Simulation summary

Crystal	Symmetry	Case	lab value	Functional	Remark	Result
Sn2PtS3Se3	Cm	-1% biaxial strain in the (001) plane	-	LDA	doubtful: it relaxed to a cell whose proportions differ from the given one's by over 8%	theoretical direct gap E$_g$,dir 0.827 eV
CdCsCuSe$_2$	Cmme, orthorhombic	-	-	HSE06	-	theoretical direct gap E$_g$,dir 3.109 eV
CsHI$_2$	I4/mcm, tetragonal	-	-	HSE06	-	theoretical direct gap E$_g$,dir 4.847 eV; hole conductivity effective mass (directional harmonic mean) 0.996 m_e; Hill-averaged shear modulus G$_H$ 3.75 GPa; polycrystalline Young's modulus (Hill) 9.63 GPa; single-crystal elastic constant C11 12.91 GPa; single-crystal elastic constant C12 6.93 GPa
Hf$_2$S$_{10}$Sn$_3$	P$\bar{3}$m1, trigonal	[11$\bar{2}$0]–[0001] shear strain: +5.4%	-	optPBE-vdW	-	theoretical direct gap E$_g$,dir 1.556 eV
Ga$_2$MgSe$_4$	P$\bar{4}$2m, tetragonal	-	Ga2MgSe4 (defect chalcopyrite-like, tetragonal, I-4): band gap = 2.96 eV (powder, 300 K, UV-Vis-NIR diffuse reflectance)	evGW0@r2SCAN	-	theoretical direct gap E$_g$,dir 2.793 eV
Al$_3$GaN$_3$P	Cm, monoclinic	-1.5% (010) biaxial strain	-	HSE06	-	theoretical direct gap E$_g$,dir 1.093 eV; strain energy E$_s$ 5.589 meV atom⁻¹; avg. in-plane stress (+ = tension) -4.667 GPa
GeS$_2$	P4$_2$/nmc, tetragonal	-	-	optB88-vdW	-	theoretical direct gap E$_g$,dir 1.340 eV
MgInAlO4	R3m	+2% uniaxial strain along [0001]	-	r2SCAN	-	theoretical direct gap E$_g$,dir 3.454 eV
anti-Ruddlesden–Popper Bi$_2$Ca$_4$O	-	[001]–[110] shear strain: +4.5%	-	r2SCAN	-	theoretical direct gap E$_g$,dir 1.459 eV
HgNa$_2$S$_4$Si	I$\bar{4}$2m, tetragonal	using the Ag$_2$HgSiS$_4$ cell parameters	-	HSE06	-	theoretical direct gap E$_g$,dir 2.851 eV
Se$_2$Te$_3$Zn$_5$	I$\bar{4}$m2, tetragonal	-	-	AM05	-	theoretical direct gap E$_g$,dir 0.964 eV
F$_6$Na$_2$Sn	P$\bar{3}$1m, trigonal	-	-	DD-r2SCANH	-	theoretical direct gap E$_g$,dir 12.05 eV